Task: estimate the GW (G0W0 from PBE) result for TiCl4 (space group P2/c, monoclinic) (fixed HfCl4 cell).
Answer: computed Eg^dir 4.950 eV

Task: estimate the PBEsol result for Ba2TiZrO6 (space group P4/mmm, tetragonal) ([100] axis strained uniaxially by +1%) (remark: doubtful).
Answer: reciprocal of the direction-averaged inverse hole effective mass 1.281 m_e

Task: estimate the PBE result for ZnSiS3 (space group R3c).
Answer: elastic constant C33 124.5 GPa and elastic constant C44 16.57 GPa

Q: What does PBEsol give for a sheet of GaS?
A: The electron affinity χ is 4.15 eV.

Task: estimate the PET-OMat-S (machine-learned potential) result for cubic Mg2Sn.
Answer: volume 26.3 Å^3/atom
Experiment gives it a volume of 25.80 Å³/atom (diffraction).

Task: estimate the HSE06@PBE result for YInAl2N4 (space group Pmmm, orthorhombic).
Answer: computed Eg^dir 2.353 eV

Task: estimate the LDA result for a sheet of YCI (+2.4% biaxial strain in its plane).
Answer: electron work function 4.68 eV

Q: What does LDA give for In3P2As (space group P3m1) (+1.5% biaxial strain in the (0001) plane)?
A: The relative change in the (0001) interplanar spacing is -0.922 %.